formula; space group; system; theory; remark; result; experiment
ordered In₀.₅Ga₀.₅S₀.₇₅Se₀.₂₅; P3m1, no. 156; at 3 GPa; HSE06+D3; without LO-TO splitting; highest Γ-point phonon frequency 351 cm^-1; -
Pt1 V2; Fmmm, no. 69; on the lattice of V2Ni; r2SCAN+rVV10; -; "density of electronic states g(E) within roughly 0.2 eV on either side of the Fermi level 0.846 states/eV per atom; mean magnitude of the group velocity on the Fermi surface 3.853 10⁵ m/s"; -
monoclinic Ga₂O₃; -; +2% uniaxial strain along [010], other dimensions held; M11-L; -; calculated minimum direct band gap 2.539 eV; unstrained Ga2O3 (β, C2/m): smallest direct gap = 4.9 eV (ARPES)
As1 Cs2 Rb1; Fm3̄m, no. 225; -; DFT-PBEsol; -; "crystallographic density D_x 4.437 g/cc; average distance from each atom to its closest neighbor 3.728 Å; lattice parameter a 8.609 Å; mean bond length between the Cs site and its 8 nearest neighbours 3.728 Å"; -
Al3 As4 In3 Sb2; Cm, no. 8; -; DFT-HSE06; -; calculated band gap E_g 0.65 eV; -
O2 Te1 Y2; I4/mmm, no. 139; +0.8% uniaxial strain along [100]; DFT-HSE06; -; calculated band gap E_g 1.60 eV; -
Ru2RhPt; P2/m; -; SevenNet-l3i5 (machine-learned potential); -; ΔH_f 0.07 eV per atom; -
Ag1 Mo3; Pm3̄n, no. 223; -; DFT-PBEsol; -; incompressibility 247 GPa; -
Ag2 Mo1; R3̄m, no. 166; -; DFT (LDA); -; calculated band gap E_g 0.00 eV; -
Co1 Ti3; Immm, no. 71; +1.5% shear strain between [100] and [001]; r2SCAN+rVV10; -; "density of electronic states g(E) within roughly 0.2 eV on either side of the Fermi level 1.076 states/eV per atom; mean magnitude of the group velocity on the Fermi surface 2.572 10⁵ m/s; ΔE vs. the undeformed cell 0.707 meV/atom; stress in shear 1.028 GPa"; -
ordered Hf₀.₅Zr₀.₅Mo₂; F4̄3m, no. 216; -; EV93; -; density of electronic states g(E) within roughly 0.2 eV on either side of the Fermi level 0.539 states/eV per atom; -
Mo3 S6 Te2 Ti1; P3m1, no. 156; -1.5% biaxial strain in the (0001) plane; rVV10; -; "density of electronic states g(E) within roughly 0.4 eV on either side of the Fermi level 0.197 states/eV per atom; ΔE vs. the undeformed cell 6.008 meV/atom; average of the two in-plane principal stresses (tension taken as positive) -3.216 GPa"; -
CaZn3SSe3; P3m1; -; DFT-PBEsol; -; m_e* 0.14 m0; -
CrSbF6; R-3; on the lattice of MoSbF6; PBEsol0; doubtful: it relaxed to a cell whose proportions differ from the given one's by over 8%; magnetic moment 0.38 μB per atom; -
RuAlCl6; R-3m; -1% uniaxial strain along [0001]; DFT-HSE06; not the ground state; largest single-site spin moment (m_max) 0.865 Bohr magnetons; -
Al5 Bi2 P3; R3m, no. 160; -; DFT-PBEsol; -; atomic volume 24.4 Å³ per atom; -
CsScTe2; R-3m; -; DFT (LDA); without LO-TO splitting; highest Γ-point phonon frequency 238 cm^-1; -
zircon-type BiVO₄; -; -; DFT-HSE06; -; atomic volume 14.3 Å³ per atom; volume = 14.63 Å³/atom (diffraction)
Ge7 Sb1; R3m, no. 160; -; DFT-PBEsol; -; ΔH_f 0.22 eV per atom; -
antiperovskite La₃AlC; -; -; LAK; -; density of electronic states g(E) within roughly 0.2 eV on either side of the Fermi level 0.458 states/eV per atom; -
YScInN3; Imm2; -; DFT-HSE06; -; "lattice parameter a 3.313 Å; b lattice parameter 4.710 Å; cell length c 9.852 Å; crystallographic density D_x 6.281 g/cc; average distance from each atom to its closest neighbor 2.294 Å"; -
ordered Mg₀.₇₅Zn₀.₂₅O; Pmmm, no. 47; -; DFT (LDA); -; atomic volume 9.1 Å³ per atom; -
CuNiO2; Pmmm; -; optB88-vdW; doubtful: it includes the strain energy of another functional's geometry; ΔH_f -0.77 eV per atom; -
CsPbBr3; Cmcm; +1.2% biaxial strain in the (010) plane; DFT-PBEsol; -; "ΔE vs. the undeformed cell 0.668 meV/atom; average of the two in-plane principal stresses (tension taken as positive) 0.243 GPa"; -
Ca1 Se1 Te3 Zn3; R3m, no. 160; -; DFT-r2SCAN; -; "crystallographic density D_x 4.783 g/cc; average distance from each atom to its closest neighbor 2.621 Å; lattice parameter a 4.383 Å; cell length c 43.70 Å; mean bond length between the Ca site and its 4 nearest neighbours 2.850 Å"; -
Sb2OSeS; P1; -; DFT-PBEsol; -; ΔH_f -0.61 eV per atom; -
Cu1 In2 Zr1; P4/mmm, no. 123; -; MACE-MPA-0 (machine-learned potential); -; "elastic stiffness c44 65.69 GPa; ν (Hill average) 0.259; aggregate compressional wave velocity V_P 4.467 km s⁻¹; shear sound speed (polycrystalline) 2.547 km s⁻¹; θ_D from elastic constants 311.8 K"; -
C1 Ta2 Zr1; Cmmm, no. 65; -; HISS; -; calculated band gap E_g 0.00 eV; -
Al2 N6 Sc3 Y1; P2/m, no. 10; -; vdW-DF3-opt2; -; atomic volume 11.1 Å³ per atom; -
CaZn2Ga4; I4/mmm; -; BEEF-vdW; -; ΔH_f -0.19 eV per atom; -
Cu4 Ru1 Ti3; P4/mmm, no. 123; -; DFT-PBEsol; -; atomic volume 13.2 Å³ per atom; -
Ag1 Cu1 Mg1 Sn1 Te4; I4̄, no. 82; +2% uniaxial strain along [001], other dimensions held; GW (G₀W₀@HSE06); -; calculated minimum direct band gap 0.825 eV; -